Zr4GeSi (space group I422) by DFT-PBEsol => cell volume per atom 19.1 Å³/atom
rhombohedral KNa2Au3SbP (space group R3m, #160), biaxial ε∥ = +0.8%, (0001) plane by DFT-PBEsol => cell volume per atom 24.5 Å³/atom
orthorhombic Mn2RhB2 (space group Cmmm, #65) by DFT-HSE06 => cell volume per atom 10.6 Å³/atom
tetragonal CaPtMnSi2 (space group I-4m2, #119) by optPBE-vdW => cell volume per atom 16.9 Å³/atom
Cd4HgSeTe4 (space group I-4) by DFT-HSE06 => cell volume per atom 34.0 Å³/atom
orthorhombic Zr4CN (space group Cmmm, #65), biaxial ε∥ = +1%, (010) plane by DFT-r2SCAN => cell volume per atom 16.9 Å³/atom
LaAuZn2Sn (space group I4mm) by HISS => cell volume per atom 22.2 Å³/atom
monoclinic SiP (space group C2/m, #12), ε_[010] = -1.5%, uniaxial by r2SCAN+D4 => cell volume per atom 20.6 Å³/atom; vs observed: unstrained SiP (Cmc21): volume 20.64 Å³/atom (293 K, diffraction)